Computed values

With PBEsol, we obtain for BaCaAg2TeSF2 in Imm2 a calculated bandgap of 1.21 eV.
With HSE06, we obtain for a (100)-oriented Fr2NbSeBr5 surface in I4mm (t_film = 3.8 Å) a calculated bandgap of 2.62 eV.
With HSE06, we obtain for Ag3Br2Cl3 in Cm a calculated bandgap of 0.00 eV.
Calculations on a (110)-oriented Ti2Nb3N5 surface in I4/mmm (t_film = 8.6 Å) with HSEsol yield a calculated bandgap of 0.00 eV.
With v2-sregTM, we obtain for TiRe2S3Se3 in Cm a calculated bandgap of 0.17 eV.
Calculations on SnPt2STe4Se in Cm with WC yield a calculated bandgap of 0.00 eV.
Calculations on LiTaCoGa in F-43m with HISS yield a calculated bandgap of 1.73 eV.
Calculations on MgIn2Se2Te2 in C2 with WC yield a calculated bandgap of 0.99 eV.
Calculations on a sheet of VCl3 in C2/m (2 layers) with r2SCAN+D3(BJ) (remark: doubtful: this method may have relaxed the cell to another structure than the given one) yield a calculated bandgap of 0.53 eV. Experimentally, VCl3 (R-3) has a band gap of 2.08 eV (film, 1 layer, 4.3 K, scanning tunnelling spectroscopy).
With HSE06, we obtain for a (11-20)-oriented ordered In0.25Al0.75Sb surface in R3m (t_film = 4.4 Å) a calculated bandgap of 1.97 eV.
With HSE06, we obtain for a (110)-oriented MgNb2Rh3 surface in P4/mmm (t_film = 4.1 Å) a calculated bandgap of 0.00 eV.
With HSE06, we obtain for Pd2Te3 in R-3c a calculated bandgap of 0.00 eV.
With vdW-DF3-opt1, we obtain for TaSi2C3 in Cmc21 a calculated bandgap of 0.00 eV.
With HSE12s, we obtain for Fe5Si in P-3m1 a calculated bandgap of 0.00 eV.
With GW (G0W0@PBEsol), we obtain for Zn5Te2SSe2 in P1 a calculated bandgap of 2.40 eV.
With HISS, we obtain for Pt2Ni3Al5 in P4/mmm a calculated bandgap of 0.00 eV.
With HSE06, we obtain for a (110)-oriented MoCr surface in Pm-3m (t_film = 10.5 Å) a calculated bandgap of 0.00 eV.
With GAM, we obtain for a (11-20)-oriented KZnSb surface in P63/mmc (t_film = 9.0 Å) a calculated bandgap of 0.98 eV.
With r²SCAN, we obtain for the (001) surface of ZrCoGe in Pnma (14.3 Å film) a calculated bandgap of 0.00 eV.
Calculations on AgTeO3 in C2/m with HSE06+D3(BJ) yield a calculated bandgap of 0.00 eV.
Calculations on a (110)-oriented ordered W0.5Mo0.5Ge2 surface in P4/mmm (t_film = 4.7 Å) with HSE06 yield a calculated bandgap of 0.00 eV.
With sX-LDA, we obtain for a (110)-oriented Rb2PtH6 surface in Fm-3m (t_film = 11.9 Å) a calculated bandgap of 4.20 eV.
With HSE06, we obtain for a (11-20)-oriented Ti2VMoC4 surface in R3m (t_film = 4.5 Å) a calculated bandgap of 0.00 eV.
With PBEsol, we obtain for a (010)-oriented Zr2PtGe surface in P21/m (t_film = 3.9 Å) a calculated bandgap of 0.00 eV.
With r²SCAN, we obtain for La4BiAs2Te in P2/m a calculated bandgap of 0.00 eV.
With HSE06, we obtain for a (010)-oriented Ru3CuAl6 surface in Amm2 (t_film = 4.3 Å) a calculated bandgap of 0.00 eV.
Calculations on YWC2 in Pnma with HSE12s+SOC yield a calculated bandgap of 0.00 eV.
Calculations on SnGeS2Se2 in P222 with r2SCAN50 yield a calculated bandgap of 4.86 eV.
With MVS, we obtain for MnFe2C in P21/c a calculated bandgap of 0.00 eV.
With HSE06+D3(BJ), we obtain for a nanosheet of CaThI6 in C2/m (3-layer slab) a calculated bandgap of 3.56 eV.
Calculations on a (010)-oriented Hf2Au8Zn surface in Immm (t_film = 9.8 Å) with HSE06 yield a calculated bandgap of 0.00 eV.
With HISS, we obtain for a (11-20)-oriented NaGeBiTe3 surface in P3m1 (t_film = 6.5 Å) a calculated bandgap of 1.06 eV.